Crystal & Space group & System & Functional & Remark & Ionisation energy [eV] & lab value \\
\hline
CaCl2Cs2I2 (100) & I4/mmm & thickness t = 10.8 Å & HSE03 & - & 6.0 & - \\
Hg2MgTe3 (010) & Cc & thickness t = 6.9 Å & r2SCAN & - & 5.3 & - \\
aluminium oxide (100) & Cmc2_1 & thickness t = 14.6 Å & optB88-vdW & - & 8.8 & - \\
V2SiN2S2 & P-6m2 & (11-20) surface, 6.0 Å film & HSE06 & doubtful & 6.1 & - \\
Al2MgSe4 & R-3m & freestanding sheet, number of layers: 2 & HSE06+D3 & - & 5.5 & - \\
Bi5S2SbTe7 & Cm & freestanding sheet, number of layers: 1 & HISS & - & 6.0 & - \\
BaBi2O6 & P-31m & (11-20) surface, 8.4 Å film & PBEsol & - & 7.0 & - \\
GeHgSe (110) & Pmn2_1 & thickness t = 13.3 Å & HSE06 & - & 4.8 & - \\
Cd2HgTe3 & Imm2 & (010) surface, 6.9 Å film & r2SCAN & - & 5.2 & - \\
CdO3Zn2 (100) & I-4m2 & thickness t = 8.3 Å & HISS & - & 6.9 & - \\
CdPo & F-43m & (110) surface, 11.8 Å film & HSE06 & - & 5.3 & - \\
LaO6ScY2 (010) & Cm & thickness t = 7.4 Å & BEEF-vdW & - & 4.7 & - \\
cesium lead tribromide (100) & Cmcm & thickness t = 6.7 Å & r2SCAN & - & 4.7 & CsPbBr3 (Pnma): ionisation energy 5.8 eV (film) \\
KGaSe2 & C2/c & (001) surface, 10.7 Å film & r2SCAN & - & 5.6 & - \\
Zr2Ni2GaSb & I-42d & (110) surface, 4.2 Å film & HSE06 & - & 3.8 & - \\
Ag2AuF6Ga (010) & C2/m & thickness t = 17.1 Å & r2SCAN+D3(BJ)-ATM & - & 6.7 & - \\
KLi2F3 & I4/mmm & (100) surface, 9.4 Å film & r2SCAN & - & 7.5 & - \\
CaCoO5Te (110) & C2/c & thickness t = 10.1 Å & r2SCAN & - & 4.7 & - \\
GaSF & - & neutral S vacancy in a sheet, 48-atom cell & r2SCAN+D3(BJ) & doubtful & 6.8 & - \\
InAlBi2 & I-42d & (110) surface, 4.6 Å film & PBEsol & - & 4.6 & - \\
Na2PdSe2 (100) & Cmc2_1 & thickness t = 3.7 Å & PBEsol & - & 4.1 & - \\
PtS2Se2Sn & - & neutral vacancy on the Se sublattice (V(Se)) (next to 1 Pt and 2 Sn) in a sheet, 36-atom simulation cell & r2SCAN & doubtful & 5.6 & - \\
CsP2RbZn2 (11-20) & P-3m1 & thickness t = 8.1 Å & LDA & - & 3.5 & - \\
ullmannite-type IrSSb (001) & - & thickness t = 12.1 Å & HISS & - & 5.6 & - \\